formula & symmetry & case & theory & bulk modulus K [GPa] & measured \\
\hline
Sr$_{3}$MgO$_{4}$ & Pm$\bar{3}$m & - & PBEsol & 101 & - \\
YCdGe & P6$_{3}$/mmc & - & PBEsol & 76 & - \\
HfMoN & P3m1 & - & PBEsol & 239 & - \\
AlGaN$_{2}$ & R$\bar{3}$m & - & PBEsol & 248 & - \\
AuGaO2 & R-3m & - & PET-OMAD-S (machine-learned potential) & 167 & - \\
pyrite-type RuSe$_{2}$ & - & - & PET-OMAD-S (machine-learned potential) & 144 & - \\
NaScS$_{2}$ & R$\bar{3}$m & - & PET-OMAD-S (machine-learned potential) & 53 & - \\
K$_{2}$S & Fm$\bar{3}$m & - & PBEsol & 20 & - \\
CuAu-ordered InGaSb$_{2}$ & - & - & PBEsol & 47 & - \\
BaPbF4 & P4/mmm & - & PBEsol & 70 & - \\
zircon-type HfSiO$_{4}$ & - & P = 12 GPa & PET-OMAD-S (machine-learned potential) & 281 & - \\
WNbAlC & P$\bar{6}$m2 & - & SevenNet-l3i5 (machine-learned potential) & 171 & - \\
BaAlGeH & P3m1 & -1% (0001) biaxial strain & PBEsol & 54 & - \\
Zr2NbCN2 & I4mm & - & PBEsol & 274 & - \\
Al3P2N & P3m1 & - & PET-OMat-S (machine-learned potential) & 95 & - \\
MgZnSe$_{2}$ & R$\bar{3}$m & uniaxial [0001] strain of -3.6% & PBEsol & 79 & - \\
B11 ZrAg & P4/nmm & - & PET-OMAD-S (machine-learned potential) & 110 & - \\
rocksalt ZnO & Fm$\bar{3}$m & - & PBEsol & 189 & bulk modulus 202.5 GPa (powder, 300 K, high-pressure X-ray diffraction) \\
B$_{4}$AsN$_{3}$ & P$\bar{4}$3m & - & LDA & 282 & - \\
PtCuAl2 & P3m1 & - & PET-MAD-S 1.6 (machine-learned potential) & 124 & - \\
Sc$_{2}$SeN & P4/mmm & - & PBEsol & 128 & - \\
Ga2AsN & P-4m2 & - & PBEsol & 106 & - \\
orthorhombic CaCl2 & Pnnm & - & PBE & 22 & - \\
CaGaSiH & P3m1 & - & PBEsol & 59 & - \\
KLi & Pm$\bar{3}$m & - & PBEsol & 6 & - \\
HfSiTe & P4/nmm & - & PBEsol & 56 & - \\
rocksalt KCl & - & - & PBEsol & 19 & bulk modulus 18 GPa (298 K) \\
Co$_{2}$ZrSi$_{2}$ & I4/mmm & P = 10 GPa & PET-OMAD-S (machine-learned potential) & 228 & - \\
KF & Fm$\bar{3}$m & P = 5 GPa & PBEsol & 58 & KF (carobbiite, Fm-3m) at ambient pressure: bulk modulus 29.3 GPa (isothermal, static compression) \\
Pb$_{2}$TeSe & P4/mmm & - & LDA & 54 & - \\
half-Heusler LiInSn & F$\bar{4}$3m & - & PBEsol & 39 & - \\
KYS$_{2}$ & R$\bar{3}$m & - & LDA & 53 & - \\